First-principles data

DFT (r2SCAN) run on Pd-Au-Al compound PdAuAl (No. 189) (remark: metallic, and in good metals electrons carry most of the heat) finished: ratio of bulk modulus to shear modulus = 3.49, P-wave velocity V_P = 4.26 km s⁻¹, shear sound velocity = 1.94 km s⁻¹, average speed of sound = 2.19 km s⁻¹, Θ_D = 262 K, κ_min = 0.73 W/(m K)
r²SCAN+rVV10 run on Ba3Ca2Bi3 (P63/mcm) (remark: metallic, and in good metals electrons carry most of the heat) finished: ratio of bulk modulus to shear modulus = 1.62, P-wave velocity V_P = 3.00 km s⁻¹, shear sound velocity = 1.75 km s⁻¹, average speed of sound = 1.94 km s⁻¹, Θ_D = 170 K, κ_min = 0.31 W/(m K)
DFT (r2SCAN) run on zirconium cobalt copper arsenide Zr4CoCuAs2 (No. 6) (remark: metallic, and in good metals electrons carry most of the heat) finished: ratio of bulk modulus to shear modulus = 1.72, P-wave velocity V_P = 5.81 km s⁻¹, shear sound velocity = 3.32 km s⁻¹, average speed of sound = 3.69 km s⁻¹, Θ_D = 420 K, κ_min = 1.0 W/(m K)
DFT (r2SCAN) run on cubic Laves phase YNi2 (remark: metallic, and in good metals electrons carry most of the heat) finished: ratio of bulk modulus to shear modulus = 2.55, P-wave velocity V_P = 5.09 km s⁻¹, shear sound velocity = 2.58 km s⁻¹, average speed of sound = 2.90 km s⁻¹, Θ_D = 349 K, κ_min = 0.94 W/(m K) [experiment: YNi2 (F-43m): Debye temperature = 295 K (polycrystal, calorimetric, Cp/T against T² below 4 K)]
DFT (r2SCAN) run on iron gallium silicide Fe2GaSi (No. 221) (remark: metallic, and in good metals electrons carry most of the heat) finished: ratio of bulk modulus to shear modulus = 1.89, P-wave velocity V_P = 7.11 km s⁻¹, shear sound velocity = 3.96 km s⁻¹, average speed of sound = 4.41 km s⁻¹, Θ_D = 593 K, κ_min = 1.7 W/(m K)